Simulation summary

crystal; space group; case; functional; remark; cell volume per atom [Å³/atom]; measured
calcium gold silicide (CaAu5Si2); Immm, No. 71; +1% [010] uniaxial strain; GGA-PBEsol; -; 18.6; -
calcium chromium tantalum oxide (Ca2CrTaO6); C2/m, No. 12; -; r²SCAN; -; 11.6; -
lithium tantalum oxide (LiTaO2); P63/mmc, No. 194; -; GGA-PBEsol; -; 9.4; -
magnesium chromium nickel oxide (Mg5CrNi2O8); P4/mmm, No. 123; -; HSE; -; 9.4; -
scandium uranium oxide (Sc6UO12); R-3, No. 148; -; r²SCAN; -; 12.0; -
Zr2I4BrCl; Pm; at 6 GPa; rev-vdW-DF2; -; 28.5; -
rubidium scandium gallium fluoride (RbScGaF7); Amm2, No. 38; -; r²SCAN; -; 13.5; -
In3GaP2As2; C2, No. 5; -; HSE; doubtful: the cell may not be fully relaxed; 25.8; -
titanium platinum nickel silicide (Ti2PtNiSi2); R3m, No. 160; +1.2% [11-20] uniaxial strain; LAK; -; 16.0; -
C2H7N3Se2; P-1, No. 2; -; r²SCAN+D3(BJ); -; 10.4; -
chalcopyrite zinc germanium arsenide; -; under 2 GPa; r²SCAN; -; 22.0; ZnGeAs2 (I-42d) at ambient pressure: volume = 22.40 Å³/atom (diffraction)
BaMn2Ge2; I4/mmm; +2% biaxial strain in the (001) plane; DFT-LDA; -; 19.7; -